According to r2SCANh, Sr23ThHfTe7O48 (P-1) has a volume of 14.9 Å³/atom.

According to r2SCAN meta-GGA, PdF₂ (#87) has a flatness of the equilibrium shape of 1 and an elongation of the equilibrium shape of 1.63.

According to a learned potential, on a structure that the potential relaxed and DFT didn't, Bi₄O₇ (#63) has a volume by a learned potential, on a structure that it relaxed and DFT didn't of 14.63 Å³ per atom, a formation energy by a learned potential, on a structure that it relaxed and DFT didn't of -1.055 eV per atom and an energy above rivals by a learned potential, on a structure that it relaxed and DFT didn't of 46 meV per atom. Measurements on Bi4O7 (P-1) find a volume of 15.47 Å³/atom (diffraction).

According to r2SCAN meta-GGA, Ti₃Ba₂O₈ (#12) has a density of 4.83 g/cm³, an energy above competing phases of 76 meV/atom and a cohesive energy of 6.45 eV/atom. Experiment gives Ti3Ba2O8 (phase not stated) a density of 5.91 g/cm³.

According to r2SCAN meta-GGA, LiEr3Ir2 (P-3m1) has a volume of 19.7 Å³/atom.

At the r2SCAN meta-GGA level, Re₃WZr₂ (112̄0) (#166) shows a surface energy of 3.05 J/m2.

At the HSE06 hybrid DFT level, PbTeO3 (P41) shows a theoretical least direct gap of 4.14 eV and a theoretical band gap with spin-orbit coupling of 3.63 eV.

According to r2SCAN+rVV10, InSe₃ (#1) has a net magnetic moment of 0.00 μB/atom.

At the r2SCAN+rVV10 level, SnSbTeSI (#166) shows a net magnetic moment of 0.00 μB/atom.

At the r2SCAN+rVV10 level, BiIn₂P (#122) shows a volume of 31.0 Å³/atom.

According to r2SCAN meta-GGA, a neutral oxygen vacancy defect in ThSc₈La₇O₂₄ (#1) has a change of the net moment by a vacancy of 0.00 μB.

At the r2SCAN+rVV10 level, Ge₂SeS (#31) shows a bulk modulus of 30 GPa.